Simulation summary

| Compound | Space group | System | experimental value | Functional | Remark | Result |
|---|---|---|---|---|---|---|
| zinc-blende GaN | F-43m | -0.8% uniaxial strain along [110] | unstrained GaN (zinc-blende, F-43m): band gap 3.27 eV (approximate value) | GW (G₀W₀@PBEsol) | - | calculated minimum direct band gap 2.899 eV |
| Hf5TaSiC3 | P3m1 | - | - | revTPSS | - | density of states within about 0.2 eV of the Fermi energy 0.487 states/eV per atom |
| nickel oxide (NiO) | Fm-3m | -0.8% biaxial strain parallel to (001) | unstrained NiO (Fm-3m): density 6.81 g/cm³ | DFT (r2SCAN) | not the ground state | density ρ 6.820 g/cm3; ⟨d_NN⟩ 2.078 Å; shortest Ni nearest-neighbour distance 2.078 Å; longest Ni–neighbour distance in the first coordination sphere 2.106 Å; (001) out-of-plane strain 0.554 % |
| AgH4C2N3Te2 | P21/c | - | - | SevenNet-0+D3(BJ) (machine-learned potential) | doubtful: it relaxed to a cell whose proportions differ from the given one's by over 8%; without LO-TO splitting | highest optical phonon frequency at Γ 3446 cm-1 |
| UCu2Ge2 | I4/mmm | - | ordered moment 1.6 μB (ThCr2Si2 type, for U) | r2SCAN+SOC | - | density of states within about 0.2 eV of the Fermi energy 0.579 states/eV per atom; largest on-site spin moment 2.403 μ_B; max. abs. orbital moment on a single atom 1.295 μ_B |
| MgLu2B6 (magnesium lutetium boride) | P6/mmm | P6/mmm atomic arrangement with 33% mixed pairs | - | DFT (r2SCAN) | - | calculated energy band gap 0.00 eV |
| Li3NbS3Se | R3m | - | - | hybrid DFT (HSE06) | - | formation enthalpy -1.24 eV per atom |
| Hf3Zr2N5 | C2/m | on the lattice of Hf3Nb2N5 | - | DFT (r2SCAN) | - | ⟨d_NN⟩ 2.213 Å; average distance from the Zr site to its 6 nearest neighbors 2.282 Å |
| La4Au3Ge | Pmm2 | - | - | DFT (PBEsol) | - | density of states within about 0.2 eV of the Fermi energy 0.891 states/eV per atom; Hill shear modulus 18.71 GPa; polycrystalline Young's modulus (Hill) 51.60 GPa; Poisson's ratio from the Hill-averaged bulk and shear moduli 0.379; aggregate compressional wave velocity V_P 3.174 km/s; transverse sound velocity v_t of the polycrystalline aggregate 1.403 km/s |
| D022 VPt3 | I4/mmm | -3% strain along the [001] axis, no transverse cell relaxation | unstrained VPt3 (I4/mmm): saturation moment per atom 0.025 μB (4.2 K, high-field magnetization to 150 kOe) | DFT (PBEsol) | - | magnetic moment per atom 0.05 μ_B/atom |
| TiSnSSe3 | Cm | - | - | r2SCAN+rVV10 | - | formation enthalpy -0.86 eV per atom |
| Al8PAs4Sb3 | R3m | - | - | PET-MAD-S 1.6 (machine-learned potential) | - | V/N 25.0 Å³/atom |
| Cd8S3O2SeTe2 | Pmm2 | - | - | DFT (r2SCAN) | - | formation enthalpy -0.72 eV per atom |
| RuGe2 (ruthenium germanide) | P4/mmm | - | - | RPA@r2SCAN | - | formation enthalpy -0.14 eV per atom |
| Ti-In-Ga compound Ti5In4Ga | P4/mmm | uniaxial strain ε = +3% along [110] | - | DFT-LDA | - | density of states within about 0.2 eV of the Fermi energy 0.883 states/eV per atom |
| Ga4Fe4C (gallium iron carbide) | I4/mmm | - | - | DFT (PBEsol) | - | formation enthalpy 0.22 eV per atom |